Computed values

Within MACE-MPA-0 (machine-learned potential), ordered LiTa₀.₅Nb₀.₅O₃ [R3̄] is found to have a bulk modulus of 141 GPa.
PtSnS₄ [Imma] was studied in SevenNet-0 (machine-learned potential), where its energy of formation equals -0.33 eV/atom.
A gold substitutional on platinum (Au(Pt)) (next to 4 Bi, 3 Lu and 1 Sc) in Bi₂Pt₂ScLu [R3m] (1-in-8 replacement) was studied in DFT (r2SCAN) (remark: doubtful), where its density of states within about 0.4 eV of the Fermi level equals 0.179 states/eV per atom.
Within PBE+D3(BJ), the (110) surface plane of chalcopyrite InAgSe₂ [I4̄2d] (film thickness 8.8 Å) is found to have an ionization energy of 5.62 eV.
Within DFT (r2SCAN), GaMnNi₂ [I4/mmm] is found to have a density of states within about 0.2 eV of the Fermi level of 0.377 states/eV per atom, a mean Fermi velocity of 6.272 10⁵ m/s, a spin polarisation near the Fermi level of 1.61 % and a largest spin moment on one atom of 3.587 μB. In the lab, GaMnNi2 (tetragonal martensite) shows an ordered moment of 2.83 μB (for Mn, extrapolated to 0 K by fit, polarised neutron scattering).
Within DFT-PBEsol, GaScO₃ [R32] is found to have a density of 5.081 g/cm³, a mean distance to the nearest neighbour of 1.992 Å, a lattice constant a of 5.145 Å, a lattice constant c of 13.91 Å and a mean distance from Sc to its 6 nearest neighbours of 2.107 Å.
A two-dimensional crystal of ordered H₂Cd₀.₅Zn₀.₅O₂ [P2/m] (1L) was studied in r2SCAN+D3(BJ), where its height between the outermost atoms equals 4.107 Å, its lattice constant a equals 3.312 Å and its lattice constant b equals 5.828 Å.
Within DFT (r2SCAN), 3C-GaP is found to have a volume of 20.2 Å³/atom. When GaP (F-43m) is measured, the volume is 20.24 Å³/atom (diffraction).